DFT (PBEsol) run on LaRuMnSi2 (I-4m2) (remark: without LO-TO splitting) finished: ω_max(Γ) = 373 cm^-1
r2SCAN+D3(BJ) run on HfZr2Se6 (P-31c), +2% biaxial strain in the (0001) plane finished: lattice parameter a = 6.663 Å, lattice parameter c = 12.24 Å, density = 5.889 g/cm3, mean nearest-neighbour distance = 2.684 Å, min. Zr–1NN distance = 2.705 Å, distance from Zr to its farthest first-shell neighbor = 2.706 Å
DFT-LDA run on Mn2Ru3Pt2Ni3 (P4/mmm) finished: density of states N(E) averaged over approximately EF ± 0.2 eV = 1.319 states/eV per atom, spin polarization near the Fermi level = 2.45 %, highest spin magnetic moment among all atomic sites = 2.131 μ_B
HSE06 hybrid DFT run on CsAgS3 (C2/c), under biaxial strain of +2% in the (001) plane, other dimensions fixed finished: me* = 0.59 m_e
MN15 run on LiCa4TaNb2O12 (I4/mmm) finished: calculated band gap = 5.90 eV
r2SCAN meta-GGA run on BaSc2FeO6 (R-3) finished: E_f = -2.77 eV/atom
mBEEF run on BaAu5 (P6/mmm) finished: calculated band gap = 0.00 eV; vs measured: band gap 0 eV (a metal, no gap)
MACE-MPA-0 (machine-learned potential) run on CdPb4Te5 (I4/mmm) finished: E_f = -0.40 eV/atom
r2SCAN+rVV10 run on PdSiSe3 (C2/m), under uniaxial strain of -2% in the [100] direction finished: hole eff. mass (directional harmonic avg.) = 0.948 m_e
DFT-LDA run on Ba2PtCu (R3m), -0.75% biaxial strain in the (0001) plane finished: volume = 33.0 Å³ per atom
HSE06 hybrid DFT run on Hf7AlN2 (Fm-3m), using the Ti7AlN2 cell parameters finished: density of states N(E) averaged over approximately EF ± 0.2 eV = 0.555 states/eV per atom, VRH shear modulus G = 140.4 GPa, Young's modulus (Voigt–Reuss–Hill average) = 373.3 GPa, elastic constant C11 = 602.0 GPa, elastic constant C12 = 244.3 GPa, elastic constant C44 = 119.4 GPa
r2SCAN meta-GGA run on K3MoS4 (I-43m) finished: E_f = -1.16 eV/atom
r2SCAN meta-GGA run on Ga5N2As3 (R3m) finished: volume = 18.0 Å³ per atom
DFT (PBEsol) run on Sc6WO12 (R-3), under uniaxial strain of +2% in the [1-100] direction finished: hole eff. mass (directional harmonic avg.) = 1.077 m_e, E_strain = 2.275 meV per atom, σ_uniaxial (tensile > 0) = 3.490 GPa
PBEsol+DMFT run on Mn2SnPb3 (Fmm2), biaxially strained by -1.2% in the (001) plane finished: maximum long-time d-shell magnetic moment in the paramagnetic phase = 3.088 μ_B, largest unscreened (instantaneous) d-shell local moment = 3.337 μ_B
PBEsol+DMFT run on B2 TiRu finished: maximum long-time d-shell magnetic moment in the paramagnetic phase = 0.043 μ_B, largest unscreened (instantaneous) d-shell local moment = 1.555 μ_B, quasiparticle mass enhancement = 1.115
PET-OMat-S (machine-learned potential) run on Ta2Co3Cu (R-3m) finished: elastic constant C44 = 81.24 GPa, Poisson's ratio from the Hill-averaged bulk and shear moduli = 0.300, longitudinal wave speed cL in a polycrystal = 5.125 km s⁻¹, vt (polycrystal) = 2.741 km s⁻¹, Debye temperature derived from elastic moduli = 388.8 K
HSE06+D3 run on CH5NSe2 (Pc), at 4 GPa finished: calculated minimum direct band gap = 1.653 eV
HSE06 hybrid DFT run on In3AlP4 (R-3m), -3% uniaxial strain along [0001] finished: calculated band gap = 0.00 eV; vs measured: In3AlP4 (alloy, P63mc): band gap 2.05 eV (nanostructure, 300 K, cathodoluminescence)
GFN1-xTB (tight binding) run on Pb2Te3 (C2/c) (remark: doubtful: it relaxed to a cell whose proportions differ from the given one's by over 8%) finished: VRH shear modulus G = 31.76 GPa, Young's modulus (Voigt–Reuss–Hill average) = 85.64 GPa, Poisson's ratio from the Hill-averaged bulk and shear moduli = 0.348, longitudinal wave speed cL in a polycrystal = 3.892 km s⁻¹, vt (polycrystal) = 1.879 km s⁻¹, Debye temperature derived from elastic moduli = 203.7 K
MS-B86bl run on Ni3Al (Cmmm) finished: density of states N(E) averaged over approximately EF ± 0.2 eV = 0.790 states/eV per atom
DFT (PBEsol) run on HfNb2CrC4 (C2/m) finished: E_f = -0.48 eV/atom
r2SCAN meta-GGA run on SrMn2N3 (Cmcm), -1.5% biaxial strain in the (010) plane finished: calculated band gap = 0.00 eV
r2SCAN+D4 run on C4H9NO4S (Pc) finished: E_f = -0.64 eV/atom
HSE06 hybrid DFT run on Cs2MnBr4 (I4/mmm) (remark: not the ground state) finished: elastic constant C44 = 4.12 GPa, highest spin magnetic moment among all atomic sites = 4.686 μ_B, Poisson's ratio from the Hill-averaged bulk and shear moduli = 0.302, longitudinal wave speed cL in a polycrystal = 2.479 km s⁻¹, vt (polycrystal) = 1.319 km s⁻¹, Debye temperature derived from elastic moduli = 130.5 K
PBE0 run on Sr2FeCuO4 (C2/m), under 3 GPa finished: calculated band gap = 3.21 eV
DFT (PBEsol) run on CaAl2Te4 (P-42m) finished: E_f = -0.62 eV/atom
DFT (PBEsol) run on NpNi2Ge2 (P4/mmm), under uniaxial strain of +1% in the [001] direction (remark: doubtful) finished: lattice parameter c = 9.906 Å, density = 10.72 g/cm3, min. Ni–1NN distance = 2.331 Å
DFT (PBEsol) run on Ti4N5 (I4/m) finished: density of states N(E) averaged over approximately EF ± 0.2 eV = 0.220 states/eV per atom
SevenNet-l3i5 (machine-learned potential) run on Co2Cu2Ni3 (Cm) finished: E_f = 0.05 eV/atom
r2SCAN meta-GGA run on Cs4Au2AsP (Amm2) finished: hole eff. mass (directional harmonic avg.) = 0.895 m_e
HSE06 hybrid DFT run on Y2C3N6 (R-3c), biaxially strained by +2.4% in the (0001) plane finished: volume = 16.8 Å³ per atom